First-principles data

compound  space group  system  functional  remark  result  measured
LaAgMgSe3  C2/m  -  r²SCAN+rVV10  -  atomic volume 24 Å3/atom  -
chromium diboride  P63/mmc  -  HSE06 hybrid DFT  -  calculated band-gap energy 0.0 eV  CrB2 (P6/mmm): band gap 0 eV (a metal, no gap)
vanadium(III) oxide hydroxide  Pmn21  -  r2SCAN meta-GGA  not an altermagnet  maximum spin polarization of the current over all directions 0.00 %; largest altermagnetic band splitting 0.00 eV; average altermagnetic spin splitting 0.000 eV  -
TiCu3Au2  I4/mmm  -  r2SCAN meta-GGA  -  calculated band-gap energy 0.0 eV  -
BaCoO2  C2  -  HSE06 hybrid DFT  -  calculated band-gap energy 2.2 eV  -
MgMn2AlGe2  P4/nmm  -  r2SCAN meta-GGA  -  mass per unit volume 5.17 g/cc; formation energy ΔEcp relative to the most competing phases 30 meV atom⁻¹; atomization energy per atom 3.48 eV per atom; total density of states (TDOS) at EF 0.31 per eV per atom  -
RaGeF6  F-43m  (110) surface  r2SCAN meta-GGA  -  surface energy per unit area 0.2 J m-2  -
LaNbSe4  I-42m  -  r²SCAN+rVV10  -  mass per unit volume 5.10 g/cc; formation energy ΔEcp relative to the most competing phases 223 meV atom⁻¹; atomization energy per atom 4.94 eV per atom  -
Y3SbO6  I213  -  r2SCAN meta-GGA  -  ΔEf -3.2 eV per atom  -
LuFe4P2  P42/mnm  (211) surface  r2SCAN meta-GGA  -  surface energy per unit area 1.7 J m-2  -
Cr2Mo2Te5  P-1  -  r²SCAN+rVV10  the magnetic order is undecided  magnetization M 0.7 μB/atom  -
SrCr2O4  Pnma  -  r²SCAN+U  -  mass per unit volume 5.53 g/cc; formation energy ΔEcp relative to the most competing phases 41 meV atom⁻¹  -
Tb2FeNiSi2  Pmn21  -  r2SCAN meta-GGA  4f moments left out  magnetization M 0.0 μB/atom  -
Ba3P2F4  C222  gap: HSE06, wavelength: 589, thickness: 500  an independent-particle absorption spectrum (r²SCAN, shifted to HSE06's gap)  -  calculated optical absorption edge minus bandgap 0.00 eV; RI at 589 nm 2.27; optical birefringence at 589 nm 0.453  -
VPt2Sb3  P21/m  -  r²SCAN+rVV10  -  atomic volume 21 Å3/atom  -
galena (lead monosulfide)  -  -  r²SCAN+rVV10  -  atomic volume 26 Å3/atom  volume 26.15 Å³/atom (diffraction)